Calculated properties

DFT-PBE run on CuPt [P4/mmm] finished: energy of formation = -0.13 eV/atom
PBE+U run on HfSnSi₂O₈ [Immm] finished: hole mass (harmonic mean over directions) = 1.573 m_e
PET-OMat-S (machine-learned potential) run on InGa₂Sb₃ [P3m1] finished: shear modulus (Hill average) = 21.85 GPa, Young's modulus (Hill average) = 55.34 GPa, elastic constant C11 = 70.99 GPa, elastic constant C12 = 25.02 GPa, elastic constant C13 = 20.69 GPa, elastic constant C33 = 80.64 GPa
PBE+D3(BJ) run on ordered W₀.₅Mo₀.₅SSe [Cm], -0.8% strain applied along the [010] axis finished: volume = 18.5 Å³/atom
DFT-PBE run on SrZrRu₂Si₂ [P4mm] finished: energy of formation = -0.55 eV/atom
DFT-PBE run on MnZn2Te3 [Cm], +1.6% uniaxial strain along [100], other dimensions held finished: largest spin moment on one atom = 4.176 μB, energy relative to the unstrained cell = 1.570 meV/atom, uniaxial stress, positive in tension = 1.037 GPa
PBE+D3(BJ) run on CrO₃ [Ama2], biaxially strained by -2.4% in the (001) plane finished: volume = 14.1 Å³/atom; vs lab value: unstrained CrO3 (Ama2): volume 14.71 Å³/atom (diffraction)
DFT-PBEsol run on Pb₂BiTaO₆ [Amm2] finished: lattice constant a = 8.067 Å, lattice constant b = 6.329 Å, lattice constant c = 6.519 Å, density = 8.984 g/cm³, mean distance to the nearest neighbour = 2.068 Å, shortest distance from Ta to its first shell of neighbours = 1.849 Å
DFT-HSE06 run on tetradymite-type Sb₂SeTe₂, biaxially strained by +0.8% in the (0001) plane finished: theoretical band gap = 0.00 eV; vs lab value: unstrained Sb2SeTe2 (R-3m): band gap 0.34 eV (296 K, optical transmission)
DFT-PBEsol run on ordered In₀.₇₅Al₀.₂₅As [P3m1] finished: shear modulus (Hill average) = 27.52 GPa, Young's modulus (Hill average) = 71.15 GPa, elastic constant C11 = 98.00 GPa, elastic constant C12 = 43.40 GPa, elastic constant C13 = 29.80 GPa, elastic constant C33 = 112.5 GPa
DFT-PBEsol run on Rb₂PtH₆ [Fm3̄m], at the lattice parameters of Cs₂PtH₆ finished: static permittivity = 7.6
DFT-PBE run on hcp Ir [P63/mmc] finished: bulk modulus = 347 GPa; vs lab value: Ir (fcc, Fm-3m): bulk modulus 355 GPa
rigid-ion Morse (force field) run on MgZn₂O₃ [P3m1], P3m1 ordering, 17% unlike pairs finished: energy relative to the P63mc order = 0.164 meV/atom
rVV10 run on Sc3InN4 [R-3m] (remark: doubtful: it includes the strain energy of another functional's geometry) finished: energy of formation = -1.43 eV/atom
DFT-PBEsol run on Nb3MoO8 [Cmmm] (remark: doubtful) finished: volume = 11.5 Å³/atom
PBE0@PBE run on ordered GeS₀.₂₅Se₀.₅Te₀.₂₅ [Pm], -2% strain applied along the [100] axis (remark: doubtful: the k-points may have missed a band edge, or a crossing of bands) finished: theoretical band gap = 1.64 eV
revPBE run on Ta₃CN₂ [Imm2], biaxially strained by +3% in the (001) plane finished: theoretical band gap = 0.00 eV
DFT (LDA) run on ordered Mg₀.₅Zn₀.₅O [P3m1], biaxially strained by +1.5% in the (0001) plane finished: theoretical smallest direct gap = 1.613 eV; vs lab value: Mg0.5Zn0.5O (alloy, P63mc): band gap 4.5 eV (film)
rVV10 run on WMo3O12 [Pm] finished: lowest optical phonon at the zone centre (negative if imaginary) = 45.80 cm⁻¹
DFT-PBE run on tetragonal PbTiO₃, -3% strain applied along the [100] axis finished: lattice constant c = 4.874 Å, density = 7.154 g/cm³, mean distance to the nearest neighbour = 1.986 Å, shortest distance from O to its first shell of neighbours = 1.745 Å, longest distance from O to its first shell of neighbours = 2.007 Å, mean transverse strain = 1.499 %; vs lab value: unstrained PbTiO3 (macedonite, tetragonal perovskite, P4mm): density 7.82 g/cm³; unstrained PbTiO3 (tetragonal perovskite, P4mm): a = 3.896, c = 4.144 Å (298 K)
DFT-PBEsol run on RuNi [R3̄m], biaxially strained by +2% in the (0001) plane finished: volume = 12.4 Å³/atom
DFT-PBEsol run on ordered YGa₀.₅In₀.₅N₂ [R3m], at the lattice parameters of Y₂ScInN₄ finished: hole mass (harmonic mean over directions) = 0.616 m_e
rSCAN run on Cu2NiSn [Fm-3m] finished: theoretical band gap = 0.00 eV
DFT-PBEsol run on Pb₂ZrNbO₆ [P4/mmm], +1.5% strain applied along the [110] axis finished: lattice constant a = 4.106 Å, lattice constant c = 8.165 Å, density = 8.380 g/cm³, mean distance to the nearest neighbour = 2.195 Å, shortest distance from Nb to its first shell of neighbours = 1.983 Å, longest distance from Nb to its first shell of neighbours = 2.053 Å
DFT-r2SCAN run on Al₂Sn₂O₇ [C2/m] finished: energy of formation = -2.22 eV/atom
LDA (VWN) run on cubic perovskite CsPbF₃, biaxially strained by +0.75% in the (001) plane finished: theoretical smallest direct gap = 2.581 eV
DFT-PBEsol run on hcp Co, under an applied pressure of 6 GPa finished: lattice constant a = 2.437 Å, lattice constant c = 3.938 Å, density = 9.665 g/cm³, mean distance to the nearest neighbour = 2.420 Å, mean distance from the Co site to its 12 nearest neighbours = 2.428 Å; vs lab value: Co (P63/mmc) at ambient pressure: a = 2.507, c = 4.069 Å (X-ray diffraction), density 8.71 g/cm³ (288 to 293 K)
MACE-MPA-0 (machine-learned potential) run on Pt₃PdSi₄ [Pm] finished: bulk modulus = 179 GPa
DFT-PBE run on CsLa2CAs [P4mm] finished: density of states within about 0.2 eV of the Fermi level = 0.302 states/eV per atom
DFT-PBEsol run on wurtzite GaN finished: theoretical smallest direct gap = 2.063 eV; vs lab value: band gap 3.4 eV (2H)
DFT-PBE run on VNbO₄ [Pmmm], biaxially strained by +1% in the (001) plane finished: longest distance from O to its first shell of neighbours = 2.045 Å, strain normal to the (001) plane = -0.483 %
DFT-PBEsol run on HfZrTi2S8 [P422] finished: volume = 18.9 Å³/atom